* CsHgInF6 in P312, trigonal: LDA CBM effective mass 0.67 m_0
* RuSn2 in I4/mcm: LDA average DOS within approximately ±0.4 eV of the Fermi level 0.665 states/eV per atom
* carbon disulfide in R-3c, rhombohedral: LDA calculated bandgap 2.3 eV
* Ti2PdN in P63/mmc, hexagonal: GGA-PBEsol bulk modulus 204 GPa
* Ba2Cd3Ag in R-3m, rhombohedral: SevenNet-l3i5 (machine-learned potential) volume per atom 31 Å³/atom
* MgZrN2 in R-3m, rhombohedral, +2% (0001) biaxial strain: r²SCAN (0001) out-of-plane strain -0.738 %
* ScCu3 in P63/mmc, hexagonal: AM05 volume per atom 14 Å³/atom
* PbSi3C3Sn in Pm, on the lattice of GeSi3C3Sn: PET-OMAD-S (machine-learned potential) (remark: without LO-TO splitting) highest optical phonon frequency at Γ 862 cm^-1
* PdB in P4/nmm, tetragonal: HSEsol volume per atom 11 Å³/atom
* HfTiSi in I4/mmm, tetragonal: r²SCAN average DOS within approximately ±0.2 eV of the Fermi level 0.828 states/eV per atom
* Pd9Cd2In in P-3m1: r²SCAN volume per atom 16 Å³/atom
* InGa3Te3S in P3m1, at 1.5 GPa: HSE06+D3 (remark: without LO-TO splitting) highest optical phonon frequency at Γ 299 cm^-1
* PbCdSn2Se4 in P2/m, monoclinic, -1.5% [100] uniaxial strain: r²SCAN (remark: without LO-TO splitting) highest optical phonon frequency at Γ 155 cm^-1
* BaPb2F6 in Immm, orthorhombic: GGA-PBEsol ΘD (elastic) 238.1 K
* CdHg3Zn2S6 in P3m1, trigonal: Stillinger-Weber (force field) volume per atom 23 Å³/atom
* Hf2CSn MAX phase, shear strain of +6.75% between the [1-100] and [0001] directions: HSE12s calculated bandgap 0.0 eV
* Hf2Mo in Cmcm, orthorhombic, -1% [010] uniaxial strain: WC average DOS within approximately ±0.2 eV of the Fermi level 1.101 states/eV per atom
* fluorite-type radium fluoride: r²SCAN-L volume per atom 22 Å³/atom; vs measured: volume 21.52 Å³/atom (diffraction)
* MgAs2O6 in P-31m, trigonal: HSE06+BSE refractive index n at 589 nm with electron-hole interaction 1.913
* Ni3Zn3Al in R-3m, rhombohedral: r²SCAN e-ph resistivity at 300 K (I ∥ ab) 16.05 uOhm cm, 300 K lattice-scattering resistivity along c 14.42 uOhm cm, λe-ph 0.255, electronic mean free path at T = 300 K 9.457 nm
* tellurium disulfide in C2, monoclinic: HSE06+D3 calculated bandgap 2.2 eV
* LiNiP in P4/nmm: r²SCAN ρ 4.019 g/cm3, average nearest-neighbor distance 2.355 Å, a 3.704 Å, lattice constant c 5.817 Å, mean first-shell distance at the Li site 2.581 Å
* B3N2P in Imm2, orthorhombic, +2.4% (100) biaxial strain: GGA-PBEsol volume per atom 8 Å³/atom
* Cd2BeSSe2 in P3m1, trigonal: HLE17 orientationally averaged effective hole mass (harmonic average) 0.501 m_0
* ScPb2NbO6 in Amm2, orthorhombic: GGA-PBEsol static dielectric constant κ 48
* Si2Sb2TeSe5 in P1, triclinic, at 2 GPa: rVV10 (remark: without LO-TO splitting) highest optical phonon frequency at Γ 509 cm^-1
* CsCl-type RhIn in Pm-3m, +1.6% biaxial strain in the (110) plane, other dimensions held: LDA (remark: without LO-TO splitting) highest optical phonon frequency at Γ 177 cm^-1
* CuAu-type NbIr, -1.5% axial strain along [100] at fixed cross-section: SCAN average DOS within approximately ±0.2 eV of the Fermi level 0.762 states/eV per atom, mean Fermi speed 6.461 10⁵ m/s
* W2IrRu in Cmmm, orthorhombic: BLYP volume per atom 16 Å³/atom
* CsCl2 in C2/m, monoclinic: HSE06 calculated bandgap 4.1 eV
* niobium disulfide in Cm, monoclinic: r²SCAN+D3(BJ) volume per atom 19 Å³/atom
* In2Al3As3Sb2 in Imm2: GGA-PBEsol (remark: without LO-TO splitting) highest optical phonon frequency at Γ 345 cm^-1